Computed values

MoPt9 (space group P-6m2) by rev-vdW-DF2 → N(E) within ~0.2 eV of EF 1.444 states/eV per atom
hexagonal AgAl (space group No. 187), (0001) plane strained biaxially by +1.6%, remaining dimensions unchanged by PW91 → N(E) within ~0.2 eV of EF 0.276 states/eV per atom, average Fermi velocity 10.15 10⁵ m/s, strain energy Es 5.000 meV atom⁻¹, ⟨σ∥⟩ (tension positive) 2.739 GPa
cubic tantalum carbide, external pressure of 7.5 GPa by DFT (PBE) → N(E) within ~0.2 eV of EF 0.313 states/eV per atom, average Fermi velocity 9.649 10⁵ m/s, direction-averaged Drude plasma frequency 8.316 eV, directionally averaged resistivity–mean free path product 6.945 10⁻¹⁶ Ω m²; vs measured: TaC (Fm-3m) at ambient pressure: plasma energy = 7.9 eV (fit to optical phase data)
hexagonal ZrRuN₂ (space group No. 187), same cell size and shape as ZrTiN₂ by DFT (PBEsol) → N(E) within ~0.2 eV of EF 0.712 states/eV per atom
hexagonal La₃Ag (space group No. 194) by DFT (PBE) → N(E) within ~0.2 eV of EF 1.266 states/eV per atom
TiWAgCu2 (space group I4mm) by DFT (PBEsol) → N(E) within ~0.2 eV of EF 0.864 states/eV per atom
W5Mo2 (space group Fmmm), +3% biaxial strain in the (001) plane by DFT (PBE) → N(E) within ~0.2 eV of EF 0.512 states/eV per atom, strain energy Es 42.28 meV atom⁻¹, ⟨σ∥⟩ (tension positive) 13.20 GPa
ScAg2 (space group I4/mmm), +1.5% uniaxial strain along [110] by WC → N(E) within ~0.2 eV of EF 0.401 states/eV per atom, strain energy Es 2.372 meV atom⁻¹, σ_uniaxial (tensile > 0) 2.614 GPa
orthorhombic nickel monosilicide (space group No. 62), external pressure of 10 GPa by TPSS → N(E) within ~0.2 eV of EF 0.230 states/eV per atom
orthorhombic Ti₂SiGe (space group No. 47), +1.5% [010]/[001] shear strain by r2SCAN meta-GGA → N(E) within ~0.2 eV of EF 0.533 states/eV per atom, strain energy Es -0.218 meV atom⁻¹, tangential stress -0.271 GPa
tetragonal BaNi₂AsSb (space group No. 107), +4.5% [001] uniaxial strain, lateral dimensions fixed by DFT (PBE) → N(E) within ~0.2 eV of EF 0.726 states/eV per atom, strain energy Es 9.357 meV atom⁻¹, σ_uniaxial (tensile > 0) 2.941 GPa
rhombohedral NiPt (space group No. 166) by DFT (PBE) → N(E) within ~0.2 eV of EF 1.451 states/eV per atom, average Fermi velocity 3.290 10⁵ m/s, spin polarization P close to the Fermi level -67.59 %, maximum atom-resolved spin moment 0.810 Bohr magnetons; vs measured: Ni0.5Pt0.5 (alloy, Fm-3m): ordered moment = 0.28 μB (for Ni, magnetic diffuse neutron scattering)
orthorhombic Hf₄Zr₃Mn (space group No. 25), +1.12% [001]/[010] shear strain by BLYP → N(E) within ~0.2 eV of EF 1.004 states/eV per atom, spin polarization P close to the Fermi level 6.86 %, maximum atom-resolved spin moment 3.289 Bohr magnetons
rhombohedral Au₂In₃Sn (space group No. 160) by rSCAN → N(E) within ~0.2 eV of EF 0.341 states/eV per atom
Hf2CSi (space group R-3m), at 2 GPa by DFT (PBE) → N(E) within ~0.2 eV of EF 0.351 states/eV per atom
orthorhombic WMoRuB₂ (space group No. 65) by DFT (PBE) → N(E) within ~0.2 eV of EF 0.727 states/eV per atom
tetragonal NiSn₃P₄ (space group No. 121), external pressure of 4 GPa by DFT (PBEsol) (remark: doubtful) → N(E) within ~0.2 eV of EF 0.073 states/eV per atom
tetragonal KScRu₂O₆ (space group No. 121) by optB86b-vdW → N(E) within ~0.2 eV of EF 0.628 states/eV per atom
orthorhombic Co₂ZrSnH₆ (space group No. 38), without spin polarization by DFT-LDA → N(E) within ~0.2 eV of EF 0.483 states/eV per atom
W3Mo2 (space group C2/m), +1.6% biaxial strain in the (001) plane, other dimensions held by r2SCAN meta-GGA → N(E) within ~0.2 eV of EF 0.471 states/eV per atom, strain energy Es 16.60 meV atom⁻¹, ⟨σ∥⟩ (tension positive) 10.40 GPa
trigonal CoNiTe₂ (space group No. 164), [0001] axis strained uniaxially by +1% by WC → N(E) within ~0.2 eV of EF 0.800 states/eV per atom, average Fermi velocity 3.301 10⁵ m/s
Ca3Hf3Al2C2 (space group P-4m2), +0.5% uniaxial strain along [110] by revTPSS → N(E) within ~0.2 eV of EF 0.335 states/eV per atom
tetragonal RuPdZnPb (space group No. 99), ε_biax = +0.8% in the (001) plane by r²SCAN+rVV10 → N(E) within ~0.2 eV of EF 0.403 states/eV per atom, average Fermi velocity 5.077 10⁵ m/s, strain energy Es 1.445 meV atom⁻¹, ⟨σ∥⟩ (tension positive) 1.741 GPa
hexagonal AgIn (space group No. 187) by DFT (PBE) → N(E) within ~0.2 eV of EF 0.281 states/eV per atom, average Fermi velocity 11.49 10⁵ m/s